Simulation summary

compound  space group  case  measured  functional  volume per atom [Å3/atom]
Ni2PtPd  C2/m  biaxially strained by -2% in the (001) plane  -  SevenNet-0 (machine-learned potential)  13
Na2SnPbI6  P4/m  -  -  PET-OMAD-S (machine-learned potential)  43
Na2TlScBr6  Fm-3m  under 8 GPa pressure  -  PBEsol  29
Ni2CuSn  Ama2  -  Ni2CuSn (Fm-3m): volume 13.05 Å³/atom (diffraction)  PBEsol  13
HfZr2O6  Immm  at 7.5 GPa  -  LDA  10
CuPt-ordered GaAlAs2  -  -  -  AM05  23
Ti7C3N4  I4mm  under 1.5 GPa pressure  -  GFN1-xTB (tight binding)  9
Cd4S3Te  P3m1  biaxially strained by -1.2% in the (0001) plane  -  r2SCAN  27
MgCdS2  R3m  -3% biaxial strain in the (10-10) plane  -  PBEsol  23
TiAgGa2  Fm-3m  -  -  PET-OMat-S (machine-learned potential)  17
Au4PbSnP4  Amm2  under 1 GPa pressure  -  r2SCAN  21
SmSbTe  P4/nmm  -  -  MACE-MPA-0 (machine-learned potential)  30
HfZr2S3Se3  P3m1  -4.5% [11-20] uniaxial strain  -  rev-vdW-DF2  23
HfTi3VN5  Cm  biaxially strained by +2% in the (100) plane  -  GFN1-xTB (tight binding)  9
Cd3HgSe4  P-43m  -  -  PET-OMAD-S (machine-learned potential)  28
chromium disulfide  Pa-3  -  -  MACE-MPA-0 (machine-learned potential)  16
GaAl2BN4  Pm  at 12 GPa  -  r2SCAN  9
Si5Ge4Sn  R3m  under 1 GPa pressure  -  PBEsol  22
ScGe2SbTe5  P3m1  +1% biaxial strain in the (0001) plane  -  LDA  28
cubic caesium lead fluoride  -  biaxially strained by -1% in the (001) plane  unstrained CsPbF3 (Pm-3m): volume 21.77 Å³/atom (diffraction)  PBE  23
K2AuInI6  P4/mmm  under 4 GPa pressure  -  PBE  37
Zr3N2O3  Cmc2_1  biaxially strained by +2.25% in the (001) plane  -  PBEsol  15
CaAgNiP2  I-4m2  -  -  BLYP  18
ScIn4AlN6  Cm  -1% [100] uniaxial strain  -  PBE  15